Calculated properties

1. AlCTa2 in R-3m, #166: PBEsol volume 14.4 Å³ per atom
2. GeZr in Fm-3m, #225: SevenNet-0 (machine-learned potential) volume 20.9 Å³ per atom
3. SbSe5Ta in I4mm, #107: WC volume 45.3 Å³ per atom
4. Ge3C2 in Imm2: rev-vdW-DF2 volume 14.1 Å³ per atom
5. FeIrMn2 in Fm-3m, +1% uniaxial strain along [001]: SevenNet-l3i5 (machine-learned potential) volume 12.8 Å³ per atom
6. MoN2Zr in P-6m2, #187, -0.5% biaxial strain in the (0001) plane: vdW-DF-cx volume 12.6 Å³ per atom
7. C2GeSi3 in P3m1, #156, at 6 GPa: PET-OMAD-S (machine-learned potential) volume 12.5 Å³ per atom
8. α-Sn in Fd-3m: GFN1-xTB (tight binding) volume 34.4 Å³ per atom [measured: volume = 34.19 Å³/atom (diffraction)]
9. hcp Os: PBEsol volume 13.8 Å³ per atom [measured: volume = 13.99 Å³/atom (diffraction)]
10. simple cubic Bi, at 0.5 GPa: PET-MAD-S 1.6 (machine-learned potential) volume 34.1 Å³ per atom [measured: Bi (R-3m) at ambient pressure: volume = 35.07 Å³/atom (78 K, diffraction)]
11. 4H-CSi in P6_3mc, #186, -3% biaxial strain in the (0001) plane: PET-OMAD-S+D3(BJ) (machine-learned potential) volume 9.6 Å³ per atom [measured: unstrained CSi (R3m): volume = 10.35 Å³/atom (diffraction)]
12. Ca3GeS in Imma, #74: LDA volume 27.1 Å³ per atom
13. InScAl2O6 in I-42m: PBEsol volume 9.6 Å³ per atom
14. Al7GaN8 in Pmm2, #25, +1% uniaxial strain along [001]: r²SCAN+D4 volume 10.5 Å³ per atom
15. Se2Zr in P-3m1, #164: PBE+D3(BJ) volume 24.3 Å³ per atom
16. ClNi2P in P3m1, #156: PBE volume 15.9 Å³ per atom
17. C3Nb2Ta in R32, #155: PBEsol volume 11.3 Å³ per atom
18. CSi3 in P3m1, #156: LDA volume 14.1 Å³ per atom
19. SSeW in P-6m2, #187: optB88-vdW volume 19.9 Å³ per atom
20. Br3Cl3Cs2Ge2 in P-4m2, #115: PET-OMAD-S (machine-learned potential) volume 30.6 Å³ per atom
21. LT-GePtTi, +1.6% biaxial strain in the (001) plane: PBEsol volume 17.5 Å³ per atom
22. CGe7 in P3m1, #156: PBEsol volume 20.2 Å³ per atom
23. zinc-blende GeSn, at 1 GPa: GFN1-xTB (tight binding) volume 27.9 Å³ per atom
24. As5In6Sb in P3m1, #156: PBE volume 30.6 Å³ per atom
25. In8IrLa2 in P4/mmm, #123, +1.2% biaxial strain in the (001) plane: CHGNet 0.3.0 (machine-learned potential) volume 26.0 Å³ per atom [measured: unstrained In8IrLa2 (P4/mmm): volume = 24.79 Å³/atom (293 K, diffraction)]
26. C2NbTa in P-6m2, #187: LDA volume 12.7 Å³ per atom
27. O4Rh2Zn spinel, -2% biaxial strain in the (001) plane: CHGNet 0.3.0 (machine-learned potential) volume 11.4 Å³ per atom [measured: unstrained O4Rh2Zn (Fd-3m): volume = 11.12 Å³/atom (diffraction)]
28. Mo3S8W in P-6m2, #187: rev-vdW-DF2 volume 17.9 Å³ per atom
29. Fe2O3 in R-3c: rigid-ion Morse (force field) volume 9.5 Å³ per atom [measured: Fe2O3 (C2/c): volume = 10.07 Å³/atom (293 K, diffraction)]
30. C15 Zn2Zr in Fd-3m, #227: PET-OMat-S (machine-learned potential) volume 17.0 Å³ per atom [measured: volume = 16.86 Å³/atom (diffraction)]
31. LiO3Ta in R-3c, #167, -1% uniaxial strain along [0001]: CHGNet 0.3.0 (machine-learned potential) volume 11.0 Å³ per atom [measured: unstrained LiO3Ta (R3c): volume = 10.56 Å³/atom (diffraction)]
32. MnNi3Al2 in P4/mmm, -0.75% uniaxial strain along [100]: PBEsol volume 11.7 Å³ per atom